MnCr2GeS6 (space group R3) (R3 order with 38% unlike pairs) was studied in PBEsol+DMFT, where its maximum long-time d-shell magnetic moment in the paramagnetic phase equals 4.336 μB and its largest instantaneous d-shell magnetic moment equals 4.399 μB.
TiCo$_{2}$NiSi$_{4}$ (titanium cobalt nickel silicide) (space group Pm) was studied in PBEsol, where its E$_{f}$ equals -0.5 eV per atom.
ordered MnS$_{0.5}$Te$_{0.5}$ (space group I$\bar{4}$2d) was studied in r2SCAN (remark: not the ground state), where its V/N equals 27 Å^3/atom.
Within PBEsol, LaSc$_{3}$Co$_{4}$Ge$_{2}$Si$_{2}$ (space group I4mm) (-3% biaxial strain in the (001) plane) is found to have a density of states within about 0.4 eV of the Fermi energy of 0.681 states/eV per atom, a strain energy per atom of 8.255 meV atom⁻¹ and a mean in-plane stress (negative in compression) of -3.650 GPa.
Within r2SCAN, the Mn-Co compound MnCo$_{3}$ (space group R$\bar{3}$m) is found to have a density of states within about 0.4 eV of the Fermi energy of 0.890 states/eV per atom, a spin polarization ratio near the Fermi energy of -65.87 % and a largest single-site spin moment (m$_{max}$) of 3.521 μB. In the lab, Co0.75Mn0.25 (alloy, Fm-3m) shows an ordered moment of 0.6 μB (for Co, average moment).
CaIn$_{2}$SrCl$_{6}$ (calcium indium strontium chloride) (space group R3) was studied in LDA, where its CBM effective mass equals 0.78 m_0.
ZrNbCr$_{2}$Ge$_{2}$ (zirconium niobium chromium germanide) (space group P4mm) was studied in r2SCAN, where its density of states within about 0.2 eV of the Fermi energy equals 0.929 states/eV per atom, its spin polarization ratio near the Fermi energy equals 48.72 % and its largest single-site spin moment (m$_{max}$) equals 1.041 μB.
SrPd$_{2}$SnP (strontium palladium tin phosphide) (space group I4mm) was studied in WC, where its density of states within about 0.2 eV of the Fermi energy equals 0.461 states/eV per atom.